Crystal & Symmetry & System & expt. & Functional & Result \\
\hline
AlBP2 & P-4m2 & - & - & PBEsol & lattice constant a 3.468 Å; lattice constant c 5.213 Å; density 2.641 g/cm³; mean distance to the nearest neighbour 2.109 Å; shortest distance from B to its first shell of neighbours 2.042 Å; longest distance from B to its first shell of neighbours 2.042 Å \\
SrCu$_2$Si$_2$ & I4/mmm, tetragonal & - & a = 4.2, c = 10 Å (ThCr2Si2 type) & PBEsol & lattice constant a 4.144 Å; lattice constant c 9.831 Å; density 5.330 g/cm³; mean distance to the nearest neighbour 2.564 Å \\
B4 ZnO & - & - & a = 3.249, c = 5.207 Å (wurtzite, 300 K), density = 5.6 g/cm³ (zincite, synthetic) & PBEsol & lattice constant a 3.238 Å; lattice constant c 5.225 Å; density 5.698 g/cm³; mean distance to the nearest neighbour 1.973 Å \\
rocksalt ScAs & Fm$\bar{3}$m, cubic & at 2 GPa & ScAs (rock-salt, Fm-3m) at ambient pressure: a = 5.49 Å & PBEsol & lattice constant a 5.374 Å; density 5.132 g/cm³; mean distance to the nearest neighbour 2.687 Å; shortest distance from Sc to its first shell of neighbours 2.687 Å; longest distance from Sc to its first shell of neighbours 2.687 Å; change in volume -2.041 % \\
LiBaF3 & Pm-3m & at 2 GPa & LiBaF3 (cubic, Pm-3m) at ambient pressure: density = 5.237 g/cm³ (293 K, X-ray density); LiBaF3 (inverse cubic perovskite, Pm-3m) at ambient pressure: a = 3.996 Å (X-ray powder diffraction) & PBEsol & lattice constant a 3.924 Å; density 5.533 g/cm³; mean distance to the nearest neighbour 2.124 Å; shortest distance from F to its first shell of neighbours 1.962 Å; longest distance from F to its first shell of neighbours 1.962 Å; change in volume -2.362 % \\
AgCuAl & P3m1 & - & - & PBEsol & lattice constant a 2.806 Å; lattice constant c 6.395 Å; density 7.554 g/cm³; mean distance to the nearest neighbour 2.597 Å \\
HfNbN$_2$ & P$\bar{6}$m2, hexagonal & - & - & PBEsol & lattice constant a 3.025 Å; lattice constant c 5.503 Å; density 11.40 g/cm³; mean distance to the nearest neighbour 2.211 Å \\
γ-CuBr & F-43m & at 0.5 GPa & CuBr (cubic, F-43m) at ambient pressure: a = 5.68 Å; CuBr (γ, F-43m) at ambient pressure: density = 5.132 g/cm³ (289 K, pycnometry) & PBEsol & lattice constant a 5.573 Å; density 5.505 g/cm³; mean distance to the nearest neighbour 2.413 Å; shortest distance from Cu to its first shell of neighbours 2.413 Å; longest distance from Cu to its first shell of neighbours 2.413 Å; change in volume -0.842 % \\
Ge$_2$STe & R3m, rhombohedral & +1% biaxial strain in the (0001) plane & - & rev-vdW-DF2 & lattice constant a 4.044 Å; lattice constant c 20.31 Å; density 5.282 g/cm³; mean distance to the nearest neighbour 2.712 Å; shortest distance from Ge to its first shell of neighbours 2.611 Å; longest distance from Ge to its first shell of neighbours 2.997 Å \\
A15 V$_3$Ge & Pm$\bar{3}$n, cubic & - & a = 4.76 Å (diffraction) & PBEsol & lattice constant a 4.705 Å; density 7.188 g/cm³; mean distance to the nearest neighbour 2.422 Å \\
antifluorite Na$_2$Se & - & - & a = 6.81 Å (fluorite, X-ray diffraction), density = 2.625 g/cm³ (283 K) & PBEsol & lattice constant a 6.781 Å; density 2.662 g/cm³; mean distance to the nearest neighbour 2.936 Å; shortest distance from Na to its first shell of neighbours 2.936 Å; longest distance from Na to its first shell of neighbours 2.936 Å \\
Be$_2$C & Fm$\bar{3}$m, cubic & at 20 GPa & Be2C (CaF2 type, Fm-3m) at ambient pressure: a = 4.34 Å; Be2C (Fm-3m) at ambient pressure: density = 2.42 g/cm³ & PBEsol & lattice constant a 4.192 Å; density 2.708 g/cm³; mean distance to the nearest neighbour 1.815 Å; shortest distance from Be to its first shell of neighbours 1.815 Å; longest distance from Be to its first shell of neighbours 1.815 Å; change in volume -8.001 % \\